[r²SCAN] ordered In0.4Ga0.6N (space group R3m), +4.5% shear strain between [1-100] and [11-20]: strain energy Es = 7.475 meV atom⁻¹, shearing stress (τ) = 4.059 GPa
[PBE+U] CoBrCl, atomically thin sheet: CBM depth below vacuum = 3.93 eV
[GGA-PBE] NaCl-type SnP, +1.5% uniaxial strain along [001]: DOS near EF (about ±0.2 eV) = 0.327 states/eV per atom, mean Fermi speed = 13.62 10⁵ m/s, strain energy Es = 1.923 meV atom⁻¹, tension-positive uniaxial stress = 1.982 GPa
[PET-OMat-S (machine-learned potential)] Sr3Sc3In2C2 (space group P-4m2) (remark: without LO-TO splitting): highest optical phonon frequency at Γ = 482 cm-1
[PET-OMat-S (machine-learned potential)] Y2Ni8GaAl (space group Cmmm), -0.5% biaxial strain in the (010) plane: strain energy Es = 0.586 meV atom⁻¹, average of the two in-plane principal stresses (tension taken as positive) = -1.365 GPa
[HSE06@PBE] W3MoTe8 (space group P-6m2), -1.5% biaxial strain in the (0001) plane: calculated min. direct gap = 1.584 eV
[GGA-PBEsol] ilmenite-type ZnSnO3 (space group R-3): lowest optical-branch frequency at the BZ center (negative for an imaginary mode) = 115.4 cm-1
[MS2] spinel CoGa2O4: harmonic mean of the directional hole effective masses = 2.979 m_e, highest spin magnetic moment among all atomic sites = 2.514 μ_B
[MACE-MPA-0 (machine-learned potential)] MnFe4Ni11 (space group Cm), +2.4% biaxial strain in the (010) plane: strain energy Es = 8.202 meV atom⁻¹, average of the two in-plane principal stresses (tension taken as positive) = 4.564 GPa
[DFT-LDA] CoAg (space group P3m1), -1% biaxial strain in the (0001) plane: DOS near EF (about ±0.2 eV) = 0.612 states/eV per atom, mean Fermi speed = 4.564 10⁵ m/s, spin polarization near the Fermi level = -47.48 %, highest spin magnetic moment among all atomic sites = 1.632 μ_B
[optB88-vdW] PtSeTe (space group P-3m1), P-3m1 order with 25% unlike pairs (remark: doubtful: it includes the strain energy of another functional's geometry): formation energy from the elements = -0.33 eV per atom
[GGA-PBEsol] ordered Sn0.5Si0.5O2 (space group P2): electron effective mass m* = 0.48 m_e
[MEAM (force field)] MnCo7 (space group P4/mmm): cell volume per atom = 11.1 Å3/atom
[DFT-LDA] W2TiS5Se, atomically thin sheet (remark: doubtful): ionization potential (IP) = 6.17 eV
[r²SCAN] L12 Pt3Ga (space group Pm-3m): formation energy from the elements = -0.46 eV per atom [measured: formation enthalpy = -165 kJ/mol (powder, direct synthesis calorimetry at 1373 K)]
[GGA-PBEsol] Cs2TlMnF6 (space group Fm-3m): cell volume per atom = 19.0 Å3/atom
[MACE-MPA-0 (machine-learned potential)] Ru2Co2NiSi10 (space group Cm), +2% biaxial strain in the (001) plane: cell volume per atom = 14.0 Å3/atom
[GGA-PBEsol] Mo3Si3C5 (space group Cm), on the lattice of Nb3Si3C5: mean nearest-neighbor separation = 1.927 Å, mean Mo-site bond distance (CN = 9) = 2.450 Å
[MACE-MPA-0 (machine-learned potential)] GaAlPSb (space group P3m1): elastic stiffness constant C44 = 29.93 GPa, Poisson's ratio (Voigt–Reuss–Hill average) = 0.284, HV (empirical estimate) = 4.668 GPa, vL (polycrystal) = 5.016 km/s, polycrystalline transverse sound velocity = 2.755 km/s, Debye temperature ΘD from the average sound velocity = 311.0 K
[GGA-PBEsol] Rb2CuSbCl6 (space group P-3m1), at 3 GPa: cell volume per atom = 24.1 Å3/atom
[GGA-PBEsol] Ba3ZrTi2O9 (space group Pmm2) (remark: doubtful): harmonic mean of the directional hole effective masses = 1.278 m_e
[SevenNet-0 (machine-learned potential)] TiCrAlC (space group P3m1), +3% uniaxial strain along [0001]: cell volume per atom = 12.6 Å3/atom
[DFT-LDA] ordered Ge2.5Si0.5N4 (space group Pm), +0.5% uniaxial strain along [010] (remark: doubtful): harmonic mean of the directional hole effective masses = 1.579 m_e
[PBE+D3(BJ)] HgZnSiSe2S2 (space group P-4), +1.5% biaxial strain in the (110) plane: calculated energy gap = 1.04 eV